Calculated properties

crystal; space group; case; functional; remark; result; experiment
Ti2CdPb; Pmmm; +1.5% biaxial strain in the (001) plane; WC; -; "electronic DOS in a window of about ±0.2 eV centered on the Fermi energy 0.849 states/eV per atom; Fermi-surface average of v_F 3.148 10⁵ m/s; energy difference ΔE with respect to the unstrained lattice 4.822 meV/atom; average in-plane stress (tensile positive) 2.636 GPa"; -
PbGeCSi; #160; at 8 GPa; revPBE; -; cell volume per atom 17.5 A^3/atom; -
Al₅AsSb₄; #160; -2% biaxial strain in the (0001) plane; PET-OMat-S (machine-learned potential); -; "energy difference ΔE with respect to the unstrained lattice 8.513 meV/atom; average in-plane stress (tensile positive) -2.430 GPa"; -
Pt₃CoSi₄; #6; -; DFT (PBEsol); -; "volumetric mass density 11.25 g/cm^3; mean nearest-neighbor separation 2.353 angstrom; lattice parameter a 5.384 angstrom; unit-cell parameter b 3.521 angstrom; lattice parameter c 5.892 angstrom; lattice angle β of the conventional cell 90.40 deg"; -
AgLiO; P63/mmc; -; MACE-MPA-0 (machine-learned potential); -; "second-order elastic constant C11 -129.0 GPa; second-order elastic constant C12 344.7 GPa; second-order elastic constant C13 60.58 GPa; second-order elastic constant C33 135.4 GPa; second-order elastic constant C44 8.71 GPa"; -
WMo₃S₈; -; two-dimensional crystal, +4.5% uniaxial strain along a shortest lattice vector; DFT (PBEsol); -; "directionally averaged hole effective mass (harmonic mean) 2.441 m_0; energy difference ΔE with respect to the unstrained lattice 21.02 meV/atom; uniaxial stress (tension positive) 5.074 N/m"; -
TaNb₂P₃; #8; -; DFT (r2SCAN); -; ΔE_f -1.07 eV per atom; -
NaAg₂SbTe₄; #121; -; HSE06@PBE; -; computed energy gap 0.85 eV; -
ScInO₃; #12; -; SevenNet-0+D3(BJ) (machine-learned potential); without LO-TO splitting; highest phonon wavenumber at q = 0 (without LO–TO splitting) 638 cm^-1; -
Hg₂SSe; #115; -; PET-OMat-S+D3(BJ) (machine-learned potential); -; "second-order elastic constant C44 22.94 GPa; Voigt-Reuss-Hill Poisson ratio ν_VRH 0.363; aggregate compressional wave velocity V_P 3.078 km/s; S-wave velocity of the polycrystalline material 1.428 km/s; Debye temperature (elastic) 158.3 K"; -
ZrNbO₄; #115; -; WC; -; electronic DOS in a window of about ±0.2 eV centered on the Fermi energy 0.635 states/eV per atom; -
LiBaGaP₂; #119; -; PET-OMat-S (machine-learned potential); -; ΔE_f -0.81 eV per atom; -
Ge₂SiC; #156; -1.5% biaxial strain in the (0001) plane; DFT (PBE); -; "lattice parameter a 3.534 angstrom; lattice parameter c 6.108 angstrom; volumetric mass density 4.658 g/cm^3; mean nearest-neighbor separation 2.116 angstrom; d_min(Si–first shell) 2.295 angstrom; longest Si–neighbour distance in the first coordination sphere 2.427 angstrom"; -
In₂Y₃Al₃N₈; #8; -; SevenNet-0 (machine-learned potential); -; bulk modulus K 122 GPa; -
RbSr₃AsSe₂; #123; -1% biaxial strain in the (001) plane; DFT (r2SCAN); -; "lattice parameter a 6.434 angstrom; lattice parameter c 6.165 angstrom; volumetric mass density 3.781 g/cm^3; mean nearest-neighbor separation 3.102 angstrom; d_min(As–first shell) 3.082 angstrom; longest As–neighbour distance in the first coordination sphere 3.217 angstrom"; -
NdNi₃C; #221; -; DFT (PBEsol); -; ΔE_f -0.08 eV per atom; -
Hg4S3Te; Cm; -; DFT (PBEsol); -; ΔE_f -0.13 eV per atom; -
GaB₃N₂P₂; #25; at 4 GPa; optB86b-vdW; -; directionally averaged hole effective mass (harmonic mean) 0.342 m_0; -
hcp Pb; P63/mmc; -; PET-MAD-S 1.6 (machine-learned potential); -; bulk modulus K 42 GPa; bulk modulus 46.63 GPa (hcp, high-pressure phase, extrapolated to zero pressure, diamond anvil XRD)
Sr₂SnTiO₆; #123; -; DFT (PBE); -; computed minimum direct band gap 2.326 eV; -
SnC₈Si; #1; -; GFN1-xTB (tight binding); -; cell volume per atom 7.9 A^3/atom; -
Ga₂AlAs₂Bi; #119; -; PET-MAD-S 1.6 (machine-learned potential); -; ΔE_f -0.32 eV per atom; -
InAlPSb; #160; +2% uniaxial strain along [11-20]; DFT (PBE); -; cell volume per atom 28.5 A^3/atom; -
CoFe₂Pt; #123; on the lattice of RuFe2Pt; DFT (PBE); -; magnetic moment per atom 0.00 μ_B/atom; -
ZrSnO₄; #65; -3% biaxial strain in the (010) plane; MACE-MPA-0 (machine-learned potential); -; cell volume per atom 12.4 A^3/atom; -
Cu₂AuCl₃; #164; -; DFT (r2SCAN); -; ΔE_f -0.27 eV per atom; -
AlTa; #156; -; EAM (force field); -; cell volume per atom 17.6 A^3/atom; -
In₂CO; #187; -; DFT (PBEsol); -; ΔE_f -0.10 eV per atom; -
CuAuSn6Bi2; C2; -; DFT (PBE); -; electronic DOS in a window of about ±0.2 eV centered on the Fermi energy 0.453 states/eV per atom; -
CuSO₄ (cupric sulfate); #216; -; DFT (LDA); -; cell volume per atom 19.5 A^3/atom; CuSO4 (Pnma): volume 11.27 Å³/atom (100 K, diffraction)
AlPS₄ (aluminium thiophosphate); #112; +2.4% biaxial strain in the (001) plane, other dimensions held; DFT (LDA); -; computed minimum direct band gap 2.684 eV; -
SnSe2O6; Pa-3; -; SevenNet-l3i5 (machine-learned potential); -; ΔE_f -1.04 eV per atom; -